First-principles data

At the DFT-r2SCAN level, ordered PbGe0.25Sn0.75 (Cmm2, No. 35) (+2.4% uniaxial strain parallel to [001]) shows a lowest ω_opt(Γ) (< 0 if imaginary) of 13.71 1/cm.

At the DFT-PBEsol level, SrBaAsI (R3m, No. 160) shows a lowest ω_opt(Γ) (< 0 if imaginary) of 57.24 1/cm.

At the PET-MAD-S 1.6 (machine-learned potential) level, CsRb2AuC4N4 (Cc) shows an average volume per atom of 23 A^3/atom.

At the DFT-r2SCAN level, Ru5Ag2 (I4/mmm, No. 139) shows a mean density of states in a window of roughly ±0.2 eV centred on EF of 1.012 states/eV per atom, a GH of 104.1 GPa, an E_Hill of 268.5 GPa, an elastic stiffness coefficient c11 of 446.8 GPa, an elastic stiffness coefficient c12 of 75.52 GPa and an elastic stiffness coefficient c13 of 152.4 GPa.

At the DFT-PBEsol level, Ti2ZnNi3Al2 (P-4m2) shows an average volume per atom of 13 A^3/atom.

According to SOGGA, Ta3ZrC4 (Cmmm, No. 65) has an average volume per atom of 11 A^3/atom.

According to MACE-MPA-0 (machine-learned potential), Al5Rh3Ru2 (P4/mmm, No. 123) has an average volume per atom of 14 A^3/atom.

According to DFT-r2SCAN, ordered MgS0.5Te0.5 (I-42d, No. 122) (at 2 GPa) has a relative volume change of -3.775 %.

According to HISS, Al4Te3SeAt4 (P1, No. 1) (remark: doubtful: it includes the strain energy of another functional's geometry) has an E_mix (ref. AlSeAt and AlTeAt, both C2/m) of 3.497 meV per atom.

At the DFT-PBEsol level, KFrCl2 (R-3m, No. 166) (remark: doubtful) shows a harmonic mean of the directional hole effective masses of 1.475 m0.

At the MVS level, AuCuLaGe2 (I-4m2, No. 119) shows a mean density of states in a window of roughly ±0.2 eV centred on EF of 0.251 states/eV per atom.

At the DFT-r2SCAN level, Sn2PdAg (P4/mmm, No. 123) shows a mean density of states in a window of roughly ±0.2 eV centred on EF of 0.376 states/eV per atom and a mean magnitude of the group velocity on the Fermi surface of 8.146 10⁵ m/s.

At the DFT-HSE06 level, PbCl2-type CaF2 shows a theoretical direct band gap of 10.02 eV. In the lab, CaF2 (Fm-3m) shows a smallest direct gap of 12.1 eV (far-UV reflectance).

At the DFT-r2SCAN level, BiZnZr (I4/mmm, No. 139) shows a mean density of states in a window of roughly ±0.2 eV centred on EF of 0.479 states/eV per atom.

At the WC level, Al9Nb2Ta (Fmmm, No. 69) shows an average volume per atom of 16 A^3/atom.

According to SCAN, AlZrSe (P4/nmm, No. 129) (constrained to the ZrGaSe lattice) has a mean density of states in a window of roughly ±0.2 eV centred on EF of 0.470 states/eV per atom.